r²SCAN gives Cd₂ZnO₃ (#44) an E_f of -1.30 eV atom⁻¹. r²SCAN+U gives Cu₂Mg(PO₄)₂ (#2) an E_f of -2.14 eV atom⁻¹. GGA-PBEsol predicts that SrCu₂As₂ (#139) has an E_f of -0.53 eV atom⁻¹. r²SCAN+rVV10 gives Zr₃In (#123) an E_f of -0.20 eV atom⁻¹. r²SCAN predicts that LaIr2Al2 (P4/nmm) has an E_f of -0.97 eV atom⁻¹. r²SCAN predicts that Bi₅Ir₂O₁₂ (#12) has an E_f of -1.12 eV atom⁻¹. r²SCAN+U predicts that Ba₃Mn₂TiO₉ (#166) has an E_f of -2.77 eV atom⁻¹. r²SCAN predicts that beta-MoSi2 (P6222) has an E_f of -0.44 eV atom⁻¹. As measured, MoSi2 (tetragonal, I4/mmm) has a formation enthalpy of -131.8 kJ/mol (298 K). r²SCAN gives ThUC₂ (#166) an E_f of -0.36 eV atom⁻¹. r²SCAN+rVV10 predicts that PrAlO₃ (#167) has an E_f of -3.65 eV atom⁻¹. r²SCAN predicts that TbTe (Fm-3m) has an E_f of -1.55 eV atom⁻¹. In experiments on it, the formation enthalpy is -340 kJ/mol, or -1.762 eV/atom (powder, 298 K, EMF of concentration cells). r²SCAN+rVV10 predicts that Rb₃V₅O₁₄ (#157) has an E_f of -2.58 eV atom⁻¹. r²SCAN+rVV10 predicts that LiPF₆·3H₂O (#186) has an E_f of -1.98 eV atom⁻¹. r²SCAN gives Li₆UPd₁₂ (#148) an E_f of -0.41 eV atom⁻¹. GGA-PBEsol gives Pt₅B₂ (#15) an E_f of -0.20 eV atom⁻¹. r²SCAN+rVV10 predicts that Ag₂MgGeO₄ (#82) has an E_f of -1.51 eV atom⁻¹.